Task: estimate the r2SCAN result for Al$_5$Ta [Amm2, No. 38].
Answer: DOS within ~0.2 eV of E$_F$ 0.337 states/eV per atom, direction-averaged ω$_p$ 5.546 eV and direction-averaged ρλ 13.40 10⁻¹⁶ Ω m²

Task: estimate the PBEsol result for Ga$_3$NPSb [P3m1, No. 156] (at 6 GPa) (remark: without LO-TO splitting).
Answer: maximum zone-center phonon frequency (no LO-TO splitting) 578 cm^-1

Q: What does PBEsol give for YCu4Zn2 [I4/mmm]?
A: The DOS within ~0.2 eV of E$_F$ is 0.462 states/eV per atom, the Voigt–Reuss–Hill shear modulus is 44.37 GPa, the Hill-averaged Young's modulus is 118.3 GPa, the elastic stiffness constant C$_{11}$ is 179.3 GPa, the elastic stiffness constant C$_{12}$ is 106.1 GPa and the elastic stiffness constant C$_{13}$ is 67.34 GPa.

Task: estimate the r2SCAN+SOC result for TiNb2Al9 [Fmmm] (at 7.5 GPa).
Answer: DOS within ~0.4 eV of E$_F$ 0.257 states/eV per atom

Q: What does PBEsol give for Pt5Cu4 [I4/mmm]?
A: The bulk modulus B$_0$ is 232 GPa.

Q: What does PET-MAD-S 1.6 (machine-learned potential) give for Al$_5$Bi$_3$InP$_3$ [P3m1, No. 156]?
A: The elastic stiffness constant C$_{44}$ is 25.48 GPa, the Poisson's ratio (Voigt–Reuss–Hill average) is 0.292, the longitudinal wave speed c$_L$ in a polycrystal is 4.267 km s⁻¹, the aggregate shear-wave velocity V$_S$ is 2.313 km s⁻¹ and the θ$_D$ from elastic constants is 257.0 K.

Task: estimate the LDA result for Si$_4$Ti$_3$V [Pmmm, No. 47].
Answer: cell volume per atom 13.5 Å3/atom

Q: What does r2SCAN give for Cs2KAlCl6 [Fm-3m, cubic]?
A: The static ε$_r$ is 6.8.

Q: What does HISS give for NbO$_{10}$P$_2$Ta [Amm2, No. 38] (remark: without LO-TO splitting)?
A: The maximum zone-center phonon frequency (no LO-TO splitting) is 1153 cm^-1.

Q: What does r2SCAN give for AuSi [Immm, No. 71]?
A: The computed energy gap is 0.00 eV.

Task: estimate the HSE06 result for C$_4$HfTaW$_2$ [Cmmm, No. 65].
Answer: computed energy gap 0.00 eV

Q: What does PET-MAD-S 1.6+D3(BJ) (machine-learned potential) give for FrInS$_2$ [C2/c, No. 15]?
A: The bulk modulus B$_0$ is 17 GPa.

Task: estimate the PBEsol result for O$_8$ScV$_2$Y [I$\bar{4}$, No. 82].
Answer: aggregate shear-wave velocity V$_S$ 3.475 km s⁻¹ and θ$_D$ from elastic constants 523.2 K

Q: What does PBEsol give for CSi [I2$_1$2$_1$2$_1$, No. 24] (at 20 GPa)?
A: The cell volume per atom is 9.9 Å3/atom.
Experiment gives CSi (R3m) at ambient pressure a volume of 10.33 Å³/atom (diffraction).

Q: What does PBEsol give for ClO$_2$Rb [Cmcm, No. 63] (-0.5% biaxial strain in the (001) plane)?
A: The E(ε) − E(0) is 0.118 meV/atom and the mean in-plane normal stress in the tension-positive convention is -0.188 GPa.

Q: What does LDA give for infinite-layer LaNiO$_2$ (-2.4% biaxial strain in the (001) plane)?
A: The cell volume per atom is 12.0 Å3/atom.

Task: estimate the r2SCAN result for MgSe$_3$Zn$_2$ [P31m, No. 157].
Answer: formation energy from the elements -1.04 eV/atom

Task: estimate the PBEsol result for Rb2NaInF6 [I4/m] (+2.4% biaxial strain in the (110) plane) (remark: without LO-TO splitting).
Answer: maximum zone-center phonon frequency (no LO-TO splitting) 485 cm^-1

Task: estimate the PBEsol result for AlBN$_2$ [R3m, No. 160] (+3% biaxial strain in the (0001) plane, other dimensions held).
Answer: mean distance to the closest neighbouring atom 1.665 angstrom, shortest B–neighbor distance in the first coordination shell 1.523 angstrom and distance from B to its farthest first-shell neighbor 1.523 angstrom

Q: What does PET-OMat-S (machine-learned potential) give for CoMn [Pm$\bar{3}$m, No. 221]?
A: The cell volume per atom is 11.6 Å3/atom.

Q: What does r2SCAN give for L12 Fe$_3$Ga [Pm$\bar{3}$m, No. 221] (+2% biaxial strain in the (001) plane)?
A: The net magnetic moment μ is 1.83 Bohr magnetons per atom.

Q: What does HSE06 give for Cr$_3$N$_2$ [R$\bar{3}$m, No. 166] (on the lattice of Mo3N2)?
A: The DOS within ~0.2 eV of E$_F$ is 0.568 states/eV per atom.

Q: What does WC give for FNa$_3$Te [Pm$\bar{3}$m, No. 221] (-2.4% biaxial strain in the (001) plane)?
A: The cell volume per atom is 19.9 Å3/atom.

Q: What does PBEsol give for Ba3SrC8 [C2]?
A: The ⟨ε$_∞$⟩ is 3.748 and the directionally averaged long-wavelength refractive index is 1.936.

Task: estimate the r2SCAN result for Cd$_2$CuO$_6$Zn$_3$ [R3, No. 146].
Answer: cell volume per atom 13.1 Å3/atom

Task: estimate the r2SCAN+D3(BJ) result for RbSnAs [P3m1].
Answer: computed direct gap E$_g$,dir 0.567 eV

Q: What does r2SCAN+D3(BJ) give for Au$_2$Ga$_2$SSe$_3$ [Cm, No. 8]?
A: The static ε$_r$ is 9.7.

Task: estimate the r2SCAN result for AlCo$_3$Ga$_2$ [P$\bar{3}$m1, No. 164].
Answer: DOS within ~0.4 eV of E$_F$ 0.547 states/eV per atom and energy of mixing ΔE$_{mix}$ (reference states: CoAl and CoGa, both in space group Pm$\bar{3}$m) -1.023 meV/atom

Q: What does r2SCAN give for BaInMgPt$_2$ [F222, No. 22]?
A: The computed energy gap is 0.00 eV.

Q: What does HSE12 give for Ag$_5$Ti$_3$ [Amm2, No. 38]?
A: The net magnetic moment μ is 0.59 Bohr magnetons per atom.

Q: What does PET-OMat-S (machine-learned potential) give for CoIrSc$_8$ [P$\bar{1}$, No. 2]?
A: The highest Γ-point phonon frequency of the simulation cell is 252.9 cm^-1 and the energy of mixing ΔE$_{mix}$ (reference states: Sc$_4$Co and Sc$_4$Ir, both in space group I4/m) is 0.879 meV/atom.

Task: estimate the PBEsol result for Al$_2$InRe [I4/mmm, No. 139] (on the lattice of MnInAl2) (remark: without LO-TO splitting).
Answer: maximum zone-center phonon frequency (no LO-TO splitting) 340 cm^-1